DFT results

## NiCdO2 (R-3m), (0001)-plane biaxial strain: +1.2%
DFT (PBE) results
average volume per atom: 11 Å³ per atom

## InGaSe2 (P-6m2)
GW (G0W0@PBE) results
calculated direct band gap: 1.129 eV

## ordered Sc0.5In0.5N (Pna21)
DFT (PBEsol) results
average volume per atom: 15 Å³ per atom

## NdNiPdAl3 (P63/mmc), -1.5% biaxial strain in the (0001) plane
DFT (PBEsol) results
net magnetization: 0.6 μ_B/atom

## Cr2MoSi6 (C222), (010)-plane biaxial strain: -0.5%
MACE-MPA-0+D3(BJ) (machine-learned potential) results
ΔE vs. the undeformed cell: 1.083 meV per atom
mean in-plane normal stress in the tension-positive convention: -2.891 GPa

## TlCuSe2 (I-42d), (110)-plane biaxial strain: -2.25%
PET-OMAD-S (machine-learned potential) results
average volume per atom: 25 Å³ per atom
expt.: unstrained TlCuSe2 (I-42d): volume = 24.81 Å³/atom (diffraction)

## BaSO3 (P21/m)
DFT (PBEsol) results
ΔHf: -2.3 eV per atom
expt.: formation enthalpy = -282.6 kcal/mol (298 K)

## PdNiK4As4 (C2/m)
SCAN results
remark: doubtful: it includes the strain energy of another functional's geometry
ΔHf: -0.6 eV per atom

## TaWS2Se2 (P3m1), +1.2% biaxial strain in the (0001) plane
PBE+D3(BJ) results
average volume per atom: 20 Å³ per atom

## lonsdaleite (C), pressurized to 8 GPa
rSCAN results
calculated E_gap: 3.5 eV
expt.: C (diamond, Fd-3m) at ambient pressure: band gap = 5.4 eV (298 K)

## ordered Hg0.4Zn0.6S0.6Se0.4 (R3m)
DFT-LDA results
average volume per atom: 22 Å³ per atom

## AlMg2Sr (P4/mmm)
DFT (PBEsol) results
lowest optical phonon frequency at Γ (imaginary shown as negative): 107.2 1/cm

## perovskite CrYO3, AFM, alternating (110) planes
AM05 results
maximum local spin moment: 2.516 Bohr magnetons
expt.: CrYO3 (orthorhombic perovskite, Pnma): ordered moment = 2.45 μB (for Cr, 12 K, neutron powder diffraction)

## ilmenite-type ZnGeO3 (R-3), +1% uniaxial strain parallel to [1-100]
rigid-ion Morse (force field) results
average volume per atom: 10 Å³ per atom

## GaAs
PBE+D3(BJ) results
Hill-averaged Poisson ratio: 0.243
Vickers hardness HV from an empirical formula: 6.412 GPa
polycrystalline longitudinal elastic wave velocity vl: 4.906 km s⁻¹
speed of sound (shear waves, polycrystal): 2.859 km s⁻¹
Debye temperature (elastic): 331.4 K
expt.: Poisson's ratio = 0.24, Knoop hardness = 750 kgf/mm² (cubic, 298 K), longitudinal speed of sound = 5.24 km/s, transverse speed of sound = 3.35 km/s (single crystal, 300 K, piezoelectrically active shear mode), Debye temperature = 360 K (300 K)

## BiSbS3, nanosheet, strained +1.6% along both in-plane axes
DFT (PBEsol) results
calculated E_gap: 0.6 eV